ZnTe (space group P6422) by DD-r2SCANH → theoretical widest gap near the Fermi level 1.437 eV, theoretical gap between filled and empty levels 1.437 eV [measured: ZnTe (F-43m): band gap 2.39 eV (2 K)]
trigonal MoCrC2 (space group P-3m1, #164), nickel substitutional on chromium (Ni_Cr) (site 1 of 2), 1 in 8 by MS-PBEl → density of states within about 0.4 eV of the Fermi level 0.479 states/eV per atom
rhombohedral Cu4Al3 (space group R-3, #148) by TM → density of states within about 0.4 eV of the Fermi level 0.189 states/eV per atom
tetragonal Al2NP (space group P-4m2, #115), carbon substitutional on nitrogen (C_N), 1 in 8 by SevenNet-0 (machine-learned potential) → substitution energy 1.79 eV
(110)-oriented tetragonal Ca4Mg5Sc surface (space group P4/mmm, #123), 5.4 Å film by DFT-LDA (remark: doubtful: it includes the strain energy of another functional's geometry) → surface energy 0.81 J/m²
tetragonal CaPt2AlSi (space group P4/nmm, #129) by DFT (PBEsol) → theoretical band gap 0.00 eV
orthorhombic Gd3InO6 (space group Cmc2_1, #36), neutral indium-on-gadolinium antisite defect (In_Gd) (site 1 of 2), 40-atom cell by DFT (PBEsol) → net spin moment of the cell 77 μB, largest spin moment on one atom 6.866 μB
(100)-oriented tetragonal ZrSnO4 surface (space group I-4m2, #119), 7.9 Å film by PET-MAD-S 1.6+D3(BJ) (machine-learned potential) → surface energy 1.27 J/m²
tetragonal barium yttrium tantalate, calcium substitutional on yttrium (Ca_Y), 1 in 4 by hybrid DFT (HSE06) → theoretical widest gap near the Fermi level 4.981 eV, theoretical gap between filled and empty levels 0.000 eV, net spin moment of the cell 1 μB, largest spin moment on one atom 0.070 μB [measured: undoped Ba2YTaO6 (Fm-3m): band gap 4.6 eV (powder, diffuse reflectance)]
(100)-oriented tetragonal Ti5MoCu2 surface (space group I4/mmm, #139), 11.1 Å film by DFT (r2SCAN) → surface energy 2.05 J/m²
orthorhombic ordered CdSe0.25S0.75 (space group Amm2, #38) by PBE0@PBE → theoretical band gap 2.47 eV
monoclinic Ni7PtAl4 (space group Pm, #6) by DFT (r2SCAN) → volume 11.7 Å³ per atom
monoclinic K2CdGeSeS3 (space group Cm, #8) by DFT (r2SCAN) → mean electron effective mass 0.56 electron masses
cubic Nb2VMo (space group F-43m, #216), neutral missing vanadium atom (Va_V), 32-atom cell, from the pure elements by vdW-DF-C09 (remark: doubtful: it includes the strain energy of another functional's geometry) → formation energy 3.32 eV
cubic Hf2Ru6C (space group Fm-3m, #225), neutral ruthenium-on-hafnium antisite defect (Ru_Hf), 36-atom cell, from the pure elements by hybrid DFT (HSE06) (remark: doubtful: it includes the strain energy of another functional's geometry) → formation energy 2.63 eV
Ta4Ga2C, thin (100)-oriented layer, about 7 Å thick (on the ordered crystal's own axes), with Zr for the outermost Ta by rMS-RPBEl → density of states within about 0.2 eV of the Fermi level 0.690 states/eV per atom